DFT results

Co3Fe in P63/mmc / AM05 / energy of formation 0.0 eV per atom
Cu3HgTe4 in P-43m / r2SCAN / density of states within about 0.2 eV of the Fermi level 0.582 states/eV per atom
La4YZr3Bi2Sb2 in C2 / r2SCAN / energy of formation -0.8 eV per atom
Ti6Mn5Al in Immm / optB86b-vdW / density of states within about 0.4 eV of the Fermi level 1.021 states/eV per atom
AgSb2F12 in P-1, (001) biaxial strain, ε = -1.6% / rVV10 / energy relative to the unstrained cell 0.869 meV/atom / mean in-plane stress, positive in tension -0.560 GPa
W3Ru4Ti in I4/mmm / HISS / lowest optical phonon at the zone centre (negative if imaginary) 76.15 cm⁻¹
Ca2TeF2 in P-3m1, -1.5% biaxial strain in (11-20), no Poisson relaxation / AM05 (remark: doubtful) / hole mass (harmonic mean over directions) 0.610 m_e
Hg4ZnSeTe4 in I-4m2 / PBEsol / elastic constant C44 21.95 GPa / Poisson's ratio (Hill average) 0.347 / longitudinal speed of sound in a polycrystal 2.953 km/s / transverse speed of sound in a polycrystal 1.429 km/s / elastic Debye temperature 150.5 K
pyrochlore Y2Ru2O7, uniaxial [001] strain of -1.5%, laterally clamped / PBEsol+DMFT / largest lasting moment of a d shell in the paramagnet 1.655 μB / largest instantaneous moment of a d shell 2.064 μB
Ag4Co3IrTe8 in R-3m, (0001) biaxial strain, ε = -1% / r2SCAN / lattice constant a 7.650 Å / lattice constant c 23.97 Å / density 7.470 g/cm³ / mean distance to the nearest neighbour 2.588 Å / shortest distance from Ag to its first shell of neighbours 2.667 Å / longest distance from Ag to its first shell of neighbours 2.681 Å
Zn6S2Te3Se in P1, at a pressure of 4 GPa / GLLB-SC / hole mass (harmonic mean over directions) 0.333 m_e
HfPdNiAl in F-43m / LDA / computed band gap 0.0 eV
Bi4Sb2Se3 in P-3m1 / MACE-MPA-0+D3(BJ) (machine-learned potential) / elastic constant C44 23.66 GPa / Poisson's ratio (Hill average) 0.327
ordered In0.5Ga0.25Al0.25P in R3m / GFN1-xTB (tight binding) / volume 24 Å³ per atom
Hg3BeS2Se2 in Cmm2 / LDA / computed band gap 0.0 eV
MgHf4N5 in Immm / rev-vdW-DF2 / computed band gap 0.0 eV
Ba2SbTaO6 in C2/m / MS2 / computed smallest direct gap 1.739 eV
VRh2 in I4/mmm, at the lattice parameters of CrRh2 / HSE06 / bulk modulus 327 GPa
BaAg2SiS3Se in Cmc21 / MACE-MPA-0 (machine-learned potential) / energy of formation -0.9 eV per atom
Cu2Sc4AsPSe4 in C222 / PBEsol / computed band gap 0.5 eV
Sr2Ca2Sb2S in I4/mmm / PET-OMAD-S (machine-learned potential) / bulk modulus 40 GPa
ordered Sn0.5625Si0.4375 in P3m1, (0001) biaxial strain, ε = +1.5% / r2SCAN / volume 29 Å³ per atom
TaCoSi in F-43m / LDA / volume 14 Å³ per atom
C12H10Cl2HgN2O4 in P-1 / r2SCAN+D3(BJ) / lattice constant a 3.752 Å / lattice constant b 6.471 Å / lattice constant c 14.40 Å / density 2.524 g/cm³ / mean distance to the nearest neighbour 1.271 Å [observed: a = 3.83, b = 6.563, c = 14.583 Å (single crystal, 298 K, single-crystal X-ray diffraction, on the paper's own axes)]